LDA run on TiPt2S2Se4, sheet, -1% uniaxial strain along a shortest lattice vector finished: harmonic mean of the directional hole effective masses = 0.264 m_0
r2SCAN run on AsGaInSb (space group Pmm2, no. 25) finished: E_f = -0.3 eV per atom
PBEsol run on zinc oxide (space group P4_2/mnm, no. 136), +1% biaxial strain in the (001) plane finished: cell length a = 5.583 Å, c-axis length = 3.215 Å, calculated density = 5.394 g/cm^3, average nearest-neighbor distance ⟨dNN⟩ = 1.947 Å, smallest first-neighbour distance of zinc = 1.947 Å, d_max from Zn to its first coordination shell = 2.015 Å; vs experiment: unstrained ZnO (phase not stated): density = 5.68 g/cm³ (single crystal, hexagonal, class 6mm)
PBEsol run on Ni3Ag3Sn2 (space group P4mm), +1.5% shear strain between [110] and [001] finished: theoretical band gap Eg = 0.0 eV
PBE+D3 run on Sn3GeO8 (space group P2/m) finished: V/N = 13 Å^3/atom
GFN1-xTB (tight binding) run on Ga3O6Sc (space group Cm, no. 8), -3.6% biaxial strain in the (001) plane finished: E(ε) − E(0) = 21.46 meV atom⁻¹, mean biaxial stress (tension positive) = -9.060 GPa
PBEsol run on ordered Ga0.875Al0.125As (space group P-4m2, no. 115) finished: E_f = -0.3 eV per atom
PBE run on MnGa2SiO6 (space group P-6m2) finished: net spin moment = 0.5 μB per atom
PET-OMat-S (machine-learned potential) run on Ni2AuIn3 (space group Cmmm) finished: E_f = -0.2 eV per atom
MACE-MPA-0 (machine-learned potential) run on cesium niobate (space group Amm2, no. 38) (remark: without LO-TO splitting) finished: top zone-centre optical mode = 833 cm⁻¹
PET-OMat-S (machine-learned potential) run on WTe2, sheet finished: E_f = -0.1 eV per atom
MACE-MPA-0+D3(BJ) (machine-learned potential) run on KNbSe3 (space group R3m) (remark: doubtful: the cell is unstable against strain in DFT) finished: elastic stiffness c11 = 52.36 GPa, elastic stiffness c12 = 38.27 GPa, elastic stiffness c13 = 28.74 GPa, elastic stiffness c33 = 53.09 GPa, elastic stiffness c44 = -0.01 GPa
PBE run on LaTaO4 (space group P-4m2) finished: theoretical band gap Eg = 2.1 eV
PBE run on BiF6Tl3 (space group Fm-3m, no. 225) finished: electron effective mass m* = 0.84 m_0
r2SCAN run on ordered Mo0.5W0.5O3 (space group P4/mmm, no. 123), +1% biaxial strain in the (001) plane finished: theoretical band gap Eg = 0.4 eV
LDA run on Cu5NiSn2 (space group Pmm2, no. 25), +1.2% uniaxial strain along [001] finished: V/N = 13 Å^3/atom
WC run on Zr3Al (space group Pm-3n) finished: V/N = 21 Å^3/atom; vs experiment: Zr3Al (Pm-3m): volume = 21.18 Å³/atom (diffraction)
r2SCAN run on GaAlAsSb (space group P3m1) finished: elastic stiffness c33 = 137.1 GPa, elastic stiffness c44 = 31.34 GPa, Poisson's ratio (Hill) = 0.246, Vickers hardness HV from an empirical formula = 5.888 GPa, longitudinal sound speed in the polycrystalline material = 4.952 km/s, speed of sound (shear waves, polycrystal) = 2.876 km/s
EAM (force field) run on Ag2AuPd (space group Pmm2, no. 25), -3% biaxial strain in the (001) plane finished: V/N = 16 Å^3/atom
PET-OMat-S (machine-learned potential) run on tetramanganese nitride (space group Pm-3m, no. 221), -2.4% biaxial strain in the (111) plane finished: E(ε) − E(0) = 16.69 meV atom⁻¹, mean biaxial stress (tension positive) = -11.29 GPa
AM05 run on CdHgS2 (space group Cm), -0.5% uniaxial strain along [100] finished: harmonic mean of the directional hole effective masses = 0.200 m_0, E(ε) − E(0) = 0.093 meV atom⁻¹, uniaxial stress (+ tensile, − compressive) = -0.236 GPa
revPBE+D3(BJ) run on Cd2HgSeTe2 (space group I-4m2, no. 119) (remark: doubtful: the gap is so narrow that the bands may be crossed or inverted) finished: theoretical minimum direct energy gap = 0.103 eV
r2SCAN run on ordered GeS0.5Te0.5 (space group Cm, no. 8), -2% biaxial strain in the (001) plane finished: electron effective mass m* = 0.25 m_0
PBE run on CeInPt (space group P-62m, no. 189) finished: electronic DOS in a window of about ±0.2 eV centered on the Fermi energy = 1.323 states/eV per atom
PBEsol run on Al8AsP4Sb3 (space group R3m, no. 160), -3% biaxial strain in the (0001) plane (remark: doubtful: the gap is so narrow that the bands may be crossed or inverted) finished: theoretical minimum direct energy gap = 0.061 eV
PBEsol run on Cs2Pb2Br5I (space group Cmmm), +0.8% biaxial strain in the (010) plane finished: d_max from I to its first coordination shell = 3.125 Å, out-of-plane strain ε⊥ for the (010) orientation = -0.215 %
PBE run on Bi3Cl3Sr2Zr2 (space group Amm2, no. 38) finished: calculated density = 5.444 g/cm^3, average nearest-neighbor distance ⟨dNN⟩ = 2.867 Å, cell length a = 6.381 Å, b lattice parameter = 7.369 Å, c-axis length = 14.15 Å, mean distance between the Bi site and its first-shell neighbors = 3.009 Å
r2SCAN+D3(BJ) run on SSeSn (space group P1, no. 1), +1% biaxial strain in the (001) plane, other dimensions held finished: harmonic mean of the directional hole effective masses = 0.577 m_0
MACE-MPA-0 (machine-learned potential) run on HfO8Sn2W (space group Pmmm, no. 47) finished: V/N = 13 Å^3/atom
CHGNet 0.3.0 (machine-learned potential) run on L10 CuNi (space group P4/mmm, no. 123) finished: V/N = 11 Å^3/atom
mBJ run on C2SiTi (space group P6_3mc, no. 186), -1.5% biaxial strain in the (0001) plane finished: electron effective mass m* = 0.41 m_0
Vashishta (force field) run on SiO2 (space group P6222), +3% biaxial strain in the (10-10) plane, other dimensions held finished: E(ε) − E(0) = 7.952 meV atom⁻¹, mean biaxial stress (tension positive) = 2.903 GPa